First-principles data

[r2SCAN meta-GGA] γ-TiAl: average volume per atom = 16.1 Å3/atom
[DFT (PBEsol)] wurtzite SiC, -2.4% uniaxial strain parallel to [0001]: average volume per atom = 10.2 Å3/atom [experiment: unstrained SiC (P63mc): volume 10.34 Å³/atom (diffraction)]
[DFT-LDA] cubic Laves phase SrRh2: average volume per atom = 18.0 Å3/atom
[DFT (PBEsol)] B2AlAs3 [I-4m2]: average volume per atom = 16.5 Å3/atom
[MACE-MPA-0 (machine-learned potential)] Be [P6_3/mmc, #194]: average volume per atom = 7.8 Å3/atom [experiment: volume 8.11 Å³/atom (diffraction)]
[DFT (PBEsol)] Hf3ScN4 [Pm-3m]: average volume per atom = 11.2 Å3/atom
[DFT (PBE)] Ru5Ir [R32]: average volume per atom = 13.8 Å3/atom
[DFT (PBEsol)] fluorite-type PtAl2 [Fm-3m], +0.8% biaxial strain in the (110) plane: average volume per atom = 17.2 Å3/atom [experiment: unstrained PtAl2 (Fm-3m): volume 17.20 Å³/atom (diffraction)]
[PET-OMAD-S (machine-learned potential)] Ga2AlN3 [P3m1, #156], biaxial ε∥ = -1%, (0001) plane: average volume per atom = 10.9 Å3/atom
[PET-OMAD-S (machine-learned potential)] hexagonal diamond Si [P63/mmc], +0.8% uniaxial strain along [11-20]: average volume per atom = 20.1 Å3/atom [experiment: unstrained Si (Fd-3m): volume 20.02 Å³/atom (298 K, diffraction)]
[MEAM (force field)] cubic diamond (C), under an applied pressure of 20 GPa: average volume per atom = 5.4 Å3/atom [experiment: C (Fd-3m) at ambient pressure: volume 5.67 Å³/atom (303 K, diffraction)]
[PBE+D3(BJ)] ordered Ga0.5Al0.5N [R-3m, #166]: average volume per atom = 8.9 Å3/atom
[DFT (PBEsol)] Sr4H4Br3Cl [I4mm, #107]: average volume per atom = 20.4 Å3/atom
[RPBE+D3] AuGa2 [Fm-3m, #225]: average volume per atom = 19.4 Å3/atom [experiment: volume 18.57 Å³/atom (diffraction)]
[GFN1-xTB (tight binding)] zincblende AlP: average volume per atom = 21.5 Å3/atom
[DFT (PBE)] D022 TiAl3: average volume per atom = 15.9 Å3/atom